Simulation summary

Calculations on lithium nitride (LiN3) (space group No. 12) with PBE0 yield an elastic constant C33 of 146 GPa, an elastic constant C44 of 2.5 GPa and an elastic constant C66 of 16.1 GPa.
With r²SCAN0, we obtain for L12 FeNi3 (space group Pm-3m) a formation energy of -0.24 eV per atom.
Calculations on C15 HfMo2 with SCAN yield a volume of 17.6 Å³ per atom. Experiment gives it a volume of 17.93 Å³/atom (diffraction).
With r²SCANh, we obtain for tetragonal BiOBr (remark: without LO-TO splitting) a highest zone-center phonon of 487 cm⁻¹.
Calculations on intermetallic Zr3Al (space group No. 221) with BLYP yield a formation energy of -0.29 eV per atom.
Calculations on Li3BO3 (space group No. 14) with r²SCAN yield a lattice constant a of 3.240 Å, a lattice constant b of 9.143 Å, a lattice constant c of 8.272 Å and a cell angle β of 101.00 degrees.
Calculations on ThOS (space group No. 129) with LDA yield a volume of 17.0 Å³ per atom. As measured, it has a volume of 17.66 Å³/atom (diffraction).
With B3LYP, we obtain for Eu2ZnGe2OS6 (space group P-421m) a lattice constant a of 9.569 Å and a lattice constant c of 6.304 Å. As measured, it has a = 9.397, c = 6.159 Å (powder XRD).